Sc2NiPd (P4/mmm) / RPA@PBEsol (remark: doubtful: it includes the strain energy of another functional's geometry) / ΔH$_f$ -0.71 eV/atom
Mg$_4$ZnAl (I422) / SCAN / DOS near E$_F$ (about ±0.2 eV) 0.381 states/eV per atom
ZnSc$_4$C$_2$S (P$\bar{6}$m2) / optPBE-vdW / DOS near E$_F$ (about ±0.2 eV) 0.795 states/eV per atom
MgSn$_5$ (Cmmm) / PET-OMat-S (machine-learned potential) / compression modulus 42 GPa
ZnZr$_3$Ti$_2$ (P4/mmm) / r2SCAN-L / ΔH$_f$ -0.04 eV/atom
Mg$_2$NiAg (Fm$\bar{3}$m) / vdW-DF3-opt1 / DOS near E$_F$ (about ±0.2 eV) 0.423 states/eV per atom / average Fermi velocity 8.062 10⁵ m/s
Ta$_2$AgGa$_5$ (P4/mmm) / r2SCAN+rVV10+SOC / DOS near E$_F$ (about ±0.2 eV) 0.440 states/eV per atom
TaCu$_2$Al$_3$ (P4/mmm), on the lattice of TaCu2Zn3 / hybrid DFT (HSE06) / calculated band gap E$_g$ 0.00 eV
Ba6Sr2MgCa3 (Imm2), +0.75% uniaxial strain along [100] / DFT (r2SCAN) / longest Mg–neighbour distance in the first coordination sphere 4.037 angstrom / mean lateral strain ε$_{lat}$ -0.176 %
Ba$_2$ZrGeO$_6$ (Fm$\bar{3}$m) / DFT (PBEsol) / calculated min. direct gap 3.951 eV
TaZr$_2$Ge$_6$ (C222) / DFT (r2SCAN) / mean atomic volume 17.3 Å³ per atom
LiAuSi$_2$ (P$\bar{6}$m2) / PET-MAD-S 1.6 (machine-learned potential) (remark: without LO-TO splitting) / top zone-centre optical mode 716 cm⁻¹
ordered Mg$_{0.5}$Zn$_{0.5}$InF$_3$ (Fm$\bar{3}$m) / AM05+U / conduction-band effective mass 0.41 m_e
NaLuO2 (P63/mmc), -1% uniaxial strain along [1-100] / DFT (PBEsol) / energy difference ΔE with respect to the unstrained lattice 0.930 meV atom⁻¹ / stress along the uniaxial loading direction (positive for tension) -2.268 GPa
AlB$_3$N$_4$ (P$\bar{4}$3m), -1.5% uniaxial strain along [110] / hybrid DFT (HSE06) / calculated min. direct gap 4.820 eV
w-BN (P6$_3$mc), +1.5% shear strain between [11-20] and [1-100] / DFT (r2SCAN) / energy difference ΔE with respect to the unstrained lattice 1.742 meV atom⁻¹ / τ 6.312 GPa
Cd$_5$HgSSe$_5$ (R3) / hybrid DFT (HSE06) / mean atomic volume 28.5 Å³ per atom
hexagonal Ni$_3$N / DFT (r2SCAN) (remark: without LO-TO splitting) / top zone-centre optical mode 623 cm⁻¹
ScInO$_3$ (Pna2$_1$) / r2SCAN+D3(BJ)-ATM / ΔH$_f$ -2.83 eV/atom
Nb3Au (Pm-3n) / hybrid DFT (HSE06) / DOS near E$_F$ (about ±0.4 eV) 0.922 states/eV per atom
In$_2$B$_4$As$_3$Sb$_3$ (P3m1) / DFT (PBEsol) / mean atomic volume 20.1 Å³ per atom
Al2AsSb (P3m1) / DFT-LDA / speed of sound (shear waves, polycrystal) 2.934 km/s / Debye temperature Θ$_D$ from the average sound velocity 331.0 K
hcp Sc (P6$_3$/mmc) / DFT (PBEsol) / calculated band gap E$_g$ 0.00 eV; vs expt.: band gap 0 eV (a metal, no gap)
CsCl-type RuAl / hybrid DFT (HSE06) / DOS near E$_F$ (about ±0.2 eV) 0.650 states/eV per atom / average Fermi velocity 6.610 10⁵ m/s
Ca$_2$MgO$_3$ (Immm), at 4.5 GPa / DFT-LDA / mean atomic volume 11.5 Å³ per atom
Mo2H (I41/amd) / SG4 / DOS near E$_F$ (about ±0.4 eV) 0.738 states/eV per atom
ZnAl$_2$SnAs$_4$ (I$\bar{4}$2m) / DFT (r2SCAN) / length of lattice vector a 5.773 angstrom / cell length c 11.54 angstrom / crystallographic density D$_x$ 4.645 g/cc / ⟨d$_{NN}$⟩ 2.479 angstrom
RbAgSnCl$_6$ (P312) / DFT (r2SCAN) (remark: doubtful) / harmonic average of the effective mass of holes over crystal directions 5.037 m_e
AuAgCu$_2$ (P4/mmm) / PET-OMAD-S (machine-learned potential) / mean atomic volume 14.1 Å³ per atom
Sc$_2$Al$_3$AgSe$_8$ (Imm2) / DFT-LDA (remark: doubtful: the gap is so narrow that the bands may be inverted) / harmonic average of the effective mass of holes over crystal directions 0.369 m_e
Zr$_4$CN$_3$ (Amm2) / SevenNet-l3i5 (machine-learned potential) / mean atomic volume 13.0 Å³ per atom
ZnMoO4 (I41/a) / DFT (r2SCAN) / length of lattice vector a 4.789 angstrom / crystallographic density D$_x$ 5.550 g/cc / ⟨d$_{NN}$⟩ 1.827 angstrom / shortest center-to-vertex distance in the O coordination polyhedron 1.786 angstrom / longest O–neighbour distance in the first coordination sphere 1.786 angstrom; vs expt.: ZnMoO4 (P-1): density 4.34 g/cm³